DFT-PBE predicts that NbTa in #123 has an a of 2.760 Å, a lattice constant c of 4.855 Å, a density of 12.29 g/cm^3 and an avg. NN distance r$_{NN}$ of 2.760 Å. DFT-PBEsol predicts that AlAs$_{4}$Ga$_{6}$N$_{3}$ in #160 has an a of 3.657 Å, a lattice constant c of 63.62 Å, a density of 5.319 g/cm^3, an avg. NN distance r$_{NN}$ of 2.158 Å, a shortest N nearest-neighbour distance of 1.928 Å and a longest N bond length in the first coordination shell of 2.180 Å. DFT-PBE gives HgS$_{2}$Zn in #115 (ε_[100] = +0.75%, uniaxial) a calculated band gap of 0.58 eV. DFT-HSE06 predicts that ClNZn$_{2}$ in #156 (+3% biaxial strain parallel to (0001), zero out-of-plane strain) has a calculated band gap of 1.16 eV. Experiment gives unstrained ClNZn2 (Pna21) a band gap of 3.21 eV. vdW-DF-cx gives Mo$_{3}$S$_{8}$W in #44 (biaxially strained by -0.8% in the (010) plane) a calculated band gap of 0.79 eV. DFT-PBE predicts that As$_{4}$Cu$_{4}$Sn in #215 has a V/N of 21.4 Å³/atom. rVV10 gives O$_{3}$SrTi in #38 a calculated minimum direct band gap of 2.317 eV. As measured, O3SrTi (cubic perovskite, Pm-3m) has a smallest direct gap of 3.77 eV (single crystal, 300 K, spectroscopic ellipsometry). DFT-PBEsol gives P$_{2}$S$_{6}$Zr in #43 a V/N of 27.5 Å³/atom.